cubic SnO2 (Pa-3), +1% [111] uniaxial strain by DFT-PBEsol (remark: without LO-TO splitting) => top zone-centre optical mode 627 cm⁻¹; vs expt.: unstrained SnO2 (rutile, P42/mnm): highest zone-centre phonon = 779.5 cm⁻¹ (powder, 80 K, Raman spectroscopy)
tetragonal ZrHfN2O (I4mm) by SevenNet-0 (machine-learned potential) (remark: without LO-TO splitting) => top zone-centre optical mode 670 cm⁻¹
tetragonal IrLaCaSr2 (P4/mmm) by PET-MAD-S 1.6 (machine-learned potential) (remark: without LO-TO splitting) => top zone-centre optical mode 150 cm⁻¹
tetragonal FeTa5 (P4/mmm), (100) biaxial strain, ε_∥ = +2.4%, ε_⊥ = 0 by DFT-PBEsol (remark: without LO-TO splitting) => top zone-centre optical mode 210 cm⁻¹
monoclinic ZrS3 (P21/m), +0.75% [100] uniaxial strain by r2SCAN+D3(BJ) (remark: without LO-TO splitting) => top zone-centre optical mode 543 cm⁻¹; vs expt.: unstrained ZrS3 (P21/m): highest zone-centre phonon = 530 cm⁻¹ (Raman)
rhombohedral CoNa2O2 (R-3m) by SevenNet-0 (machine-learned potential) (remark: without LO-TO splitting) => top zone-centre optical mode 380 cm⁻¹
rhombohedral WTa4 (R-3m), -3% [11-20] uniaxial strain by DFT-HSE06 (remark: without LO-TO splitting) => top zone-centre optical mode 180 cm⁻¹
tetragonal Pd2YbSi2 (I4/mmm), constrained to the YbNi2Si2 lattice by MACE-MPA-0 (machine-learned potential) (remark: without LO-TO splitting) => top zone-centre optical mode 547 cm⁻¹